According to hybrid DFT (HSE06), AgZnInO3 (R3m) has a computed E_gap of 1.91 eV.
According to hybrid DFT (HSE06), YCuSe2 (P3m1) has a computed E_gap of 2.00 eV.
At the DFT (r2SCAN) level, Mo5Ga (P-3m1) shows a computed E_gap of 0.00 eV.
At the DFT (r2SCAN) level, Ti9Si5Te2 (P42/mcm) shows a computed E_gap of 0.00 eV.
According to r2SCAN0, Cs3Ta2As4O12Cl (P21/m, #11) has a computed E_gap of 5.41 eV.
At the hybrid DFT (HSE06) level, KLa12Sn2VO24 (R3, #146) shows a computed E_gap of 1.82 eV.
At the hybrid DFT (HSE06) level, Rb2TeO2F4 (I4/mmm, #139) shows a computed E_gap of 5.31 eV.
At the hybrid DFT (HSE06) level, GeSi7C8 (P3m1, #156) shows a computed E_gap of 3.18 eV.
At the DFT (r2SCAN) level, CaEr3Ir7Si7 (P4/nmm) (remark: 4f levels left out) shows a computed E_gap of 0.00 eV.
According to hybrid DFT (HSE06), BiRhO3 (I4/m) has a computed E_gap of 1.21 eV. Measurements on BiRhO3 (Pnma) find a band gap of 1.3 eV (powder, diffuse reflectance).
According to hybrid DFT (HSE06), NbFeRuAl (F-43m) has a computed E_gap of 0.77 eV.
According to hybrid DFT (HSE06), BaSr4Te5 (C2/m, #12) has a computed E_gap of 2.42 eV.
According to r2SCANh, Sr8ZrTi6TeO24 (P1, #1) has a computed E_gap of 2.20 eV.
At the hybrid DFT (HSE06) level, ZnPdSe2 (P42/mmc) shows a computed E_gap of 0.84 eV.
According to DFT (LDA), MgIn8 (I4/mmm) has a computed E_gap of 0.00 eV.
According to DFT (r2SCAN), ScNbFe3Ni (R3m, #160) has a computed E_gap of 0.00 eV.
According to PBE0, Ba5SrMg2Si4O16 (P2/c, #13) has a computed E_gap of 7.28 eV.
At the DFT (r2SCAN) level, ScPtGa (Pnma, #62) shows a computed E_gap of 0.00 eV.
At the r2SCANh level, Ba4Ta6O19 (I23, #197) shows a computed E_gap of 3.25 eV.
According to hybrid DFT (HSE06), Hf3Sn7O20 (P2/m, #10) has a computed E_gap of 3.18 eV.
At the DFT (r2SCAN) level, Nb2S3 (P63/mmc, #194) shows a computed E_gap of 0.00 eV.
At the hybrid DFT (HSE06) level, RbMgAs (P4/nmm, #129) shows a computed E_gap of 1.87 eV.
At the hybrid DFT (HSE06) level, TlAgMgCdSe4 (I-4, #82) shows a computed E_gap of 0.98 eV.
At the DFT (r2SCAN) level, YbIrGaGe (Pnma) shows a computed E_gap of 0.00 eV.